DFT results

compound	symmetry	case	method	result	measured
NaMg$_{15}$C$_{24}$	Cm, monoclinic	-	DFT-r2SCAN	lattice parameter a 10.60 Å; b-axis lattice constant 14.77 Å; c 8.346 Å	-
Ca4AuAg2	R-3m	Pt substituting for Ag, 1 in 8	DFT-r2SCAN	lattice parameter a 5.143 Å; c 25.15 Å; ⟨d⟩ from the doped site to its 8 NNs 3.032 Å; atomic volume change ΔΩ/Ω$_0$ -1.500 %	-
U$_2$Ni$_3$Al	P6$_3$/mmc, hexagonal	-	DFT-PBEsol	lattice parameter a 5.143 Å; c 7.627 Å; D$_{calc}$ 12.91 g/cm3; nearest-neighbor distance averaged over all atoms 2.507 Å; shortest nearest-neighbor distance 2.447 Å	-
KLaTi$_2$O$_6$	C2/m, monoclinic	-	DFT-HSE06	lattice parameter a 11.37 Å; b-axis lattice constant 5.410 Å; c 5.883 Å	-
La2Pd3InSi4	P-4m2	-	DFT-r2SCAN	lattice parameter a 4.293 Å; c 10.40 Å	-
ScFe$_2$SiC	Cmcm, orthorhombic	-	DFT-r2SCAN	lattice parameter a 3.570 Å; b-axis lattice constant 10.21 Å; c 6.565 Å; D$_{calc}$ 5.462 g/cm3; nearest-neighbor distance averaged over all atoms 1.990 Å; average bond length from Si to its 6 closest atoms 2.286 Å	-
RhInBi	F-43m, cubic	Cu$_{\mathrm{Rh}}$ defect, substituted fraction x = 1/8	DFT-r2SCAN	lattice parameter a 6.498 Å; ⟨d⟩ from the doped site to its 8 NNs 2.847 Å; atomic volume change ΔΩ/Ω$_0$ 0.322 %	-
Sr$_3$PbTe$_4$	P4/mmm, tetragonal	-	DFT-r2SCAN	lattice parameter a 4.710 Å; c 13.36 Å	-
Ca$_3$YAl$_8$	P3m1, trigonal	Na$_{\mathrm{Ca}}$ defect (next to 12 Al and 4 Ca), substituted fraction x = 1/9	DFT-r2SCAN	lattice parameter a 5.637 Å; c 9.080 Å; ⟨d⟩ from the doped site to its 16 NNs 3.330 Å; atomic volume change ΔΩ/Ω$_0$ -0.269 %	-
PdGeSe$_3$	C2/m, monoclinic	-	r2SCAN+rVV10	lattice parameter a 14.77 Å; b-axis lattice constant 3.639 Å; c 9.462 Å; D$_{calc}$ 5.647 g/cm3; nearest-neighbor distance averaged over all atoms 2.392 Å; β angle of the conventional unit cell 105.8 °	-
Ga4PAs3	P-4m2	N substituting for P, 1 in 4	DFT-r2SCAN	lattice parameter a 3.934 Å; c 11.05 Å; ⟨d⟩ from the doped site to its 4 NNs 2.069 Å; atomic volume change ΔΩ/Ω$_0$ -3.236 %	-
PdNi$_7$	Fm-3m, cubic	Au$_{\mathrm{Pd}}$ defect, substituted fraction x = 1/4	DFT-PBEsol	lattice parameter a 7.073 Å; ⟨d⟩ from the doped site to its 12 NNs 2.522 Å; atomic volume change ΔΩ/Ω$_0$ 0.683 %	-
K$_5$CoPoO$_2$	P4/mmm, tetragonal	Bi$_{\mathrm{Po}}$ defect, substituted fraction x = 1/4	DFT-r2SCAN	lattice parameter a 5.475 Å; c 8.953 Å; ⟨d⟩ from the doped site to its 12 NNs 3.678 Å; atomic volume change ΔΩ/Ω$_0$ 1.487 %	-
Ag$_4$Cu$_3$Al	R3m, rhombohedral	-	DFT-r2SCAN	lattice parameter a 2.805 Å; c 52.76 Å; D$_{calc}$ 8.996 g/cm3; nearest-neighbor distance averaged over all atoms 2.650 Å; shortest nearest-neighbor distance 2.512 Å	-
La2Au3Zn4Ga	P-4m2	Al substituting for Zn (site 1 of 3), 1 in 16	DFT-r2SCAN	lattice parameter a 4.338 Å; c 10.87 Å; ⟨d⟩ from the doped site to its 4 NNs 2.579 Å; atomic volume change ΔΩ/Ω$_0$ 0.088 %	-
Hf$_2$Ni$_2$Si$_3$	P2$_1$/m, monoclinic	-	DFT-r2SCAN	lattice parameter a 3.826 Å; b-axis lattice constant 6.373 Å; c 8.440 Å	-
RuAgF$_6$	P-31c, trigonal	O$_{\mathrm{F}}$ defect, 8.33% O-doped	DFT-PBEsol	lattice parameter a 5.199 Å; c 9.885 Å; ⟨d$_{NN}$⟩ at the dopant site 1.688 Å; atomic volume change ΔΩ/Ω$_0$ -4.774 %	-
trigonal barium disilicide	-	-	DFT-r2SCAN	lattice parameter a 4.058 Å; c 5.380 Å	a = 4.065, c = 5.347 Å (polycrystal, powder XRD)
D024 TiPt$_3$	P6$_3$/mmc, hexagonal	Sb$_{\mathrm{Pt}}$ defect (site 1 of 2), substituted fraction x = 1/24	DFT-r2SCAN	lattice parameter a 5.557 Å; c 9.144 Å; ⟨d⟩ from the doped site to its 12 NNs 2.835 Å; atomic volume change ΔΩ/Ω$_0$ 1.489 %	-
Sr$_2$Hf$_3$S$_8$	C2/m, monoclinic	-	DFT-HSE06	lattice parameter a 14.32 Å; b-axis lattice constant 7.584 Å; c 6.479 Å	-
stannite Cu2ZnSiTe4	I-42m	Pb substituting for Si, 1 in 5	DFT-r2SCAN	lattice parameter a 6.013 Å; c 12.00 Å; ⟨d⟩ from the doped site to its 4 NNs 2.878 Å; atomic volume change ΔΩ/Ω$_0$ 2.075 %	-
InSiTe$_3$	-	2D slab	DFT-r2SCAN	lattice parameter a 7.111 Å; thickness excluding van der Waals radii 3.777 Å	-
MnAl$_2$Si	P6$_3$/mmc, hexagonal	Zn$_{\mathrm{Al}}$ defect, substituted fraction x = 1/16	DFT-r2SCAN	lattice parameter a 3.963 Å; c 7.970 Å; ⟨d⟩ from the doped site to its 11 NNs 2.649 Å; atomic volume change ΔΩ/Ω$_0$ -0.028 %	-
Ag$_2$GeS$_3$	Cm, monoclinic	Rh$_{\mathrm{Ge}}$ defect, substituted fraction x = 1/6	DFT-r2SCAN	lattice parameter a 6.923 Å; b-axis lattice constant 11.82 Å; c 6.515 Å; ⟨d⟩ from the doped site to its 4 NNs 2.256 Å; atomic volume change ΔΩ/Ω$_0$ -0.707 %	-
tantalum diarsenide	C2/m, monoclinic	-	DFT-r2SCAN	lattice parameter a 9.365 Å; b-axis lattice constant 3.418 Å; c 7.799 Å; D$_{calc}$ 10.14 g/cm3; nearest-neighbor distance averaged over all atoms 2.601 Å; β angle of the conventional unit cell 119.8 °	a = 9.337, b = 3.385, c = 7.771 Å (monoclinic OsGe2-type, C2/m setting, powder XRD, on the paper's own axes), density 10.34 g/cm³ (NbAs2 type, X-ray density, X-ray diffraction)
zinc-blende GaSb	F-43m	Sc substituting for Ga, 1 in 16	DFT-r2SCAN	lattice parameter a 6.166 Å; ⟨d⟩ from the doped site to its 4 NNs 2.814 Å; atomic volume change ΔΩ/Ω$_0$ 1.699 %	-
Bi$_3$PS$_3$	P2$_1$/m, monoclinic	-	DFT-r2SCAN	lattice parameter a 8.247 Å; b-axis lattice constant 4.083 Å; c 11.62 Å	-
post-perovskite magnesium metagermanate	Cmcm, orthorhombic	vanadium dopant on a germanium site, substituted fraction x = 1/6	DFT-r2SCAN	lattice parameter a 2.818 Å; b-axis lattice constant 9.330 Å; c 6.954 Å; ⟨d⟩ from the doped site to its 6 NNs 1.933 Å; atomic volume change ΔΩ/Ω$_0$ 0.490 %	-
Sc$_4$O	C2/c, monoclinic	vanadium dopant on a scandium site (14-fold site), substituted fraction x = 1/24	DFT-r2SCAN	lattice parameter a 6.401 Å; b-axis lattice constant 11.37 Å; c 5.248 Å; ⟨d⟩ from the doped site to its 2 NNs 2.156 Å; atomic volume change ΔΩ/Ω$_0$ -1.592 %	-
GeSiCSn	I2$_1$2$_1$2$_1$, orthorhombic	As$_{\mathrm{Sn}}$ defect, substituted fraction x = 1/8	DFT-r2SCAN	lattice parameter a 5.127 Å; b-axis lattice constant 5.347 Å; c 10.36 Å; ⟨d⟩ from the doped site to its 2 NNs 2.279 Å; atomic volume change ΔΩ/Ω$_0$ -0.958 %	-
gallium niobate	I-4, tetragonal	-	DFT-PBEsol	lattice parameter a 5.961 Å; c 8.430 Å	-
BiTeO$_4$	P1, triclinic	Sb$_{\mathrm{Bi}}$ defect (site 3 of 3), substituted fraction x = 1/8	DFT-r2SCAN	lattice parameter a 5.626 Å; b-axis lattice constant 7.019 Å; c 9.932 Å; ⟨d⟩ from the doped site to its 5 NNs 2.199 Å; atomic volume change ΔΩ/Ω$_0$ -0.283 %	-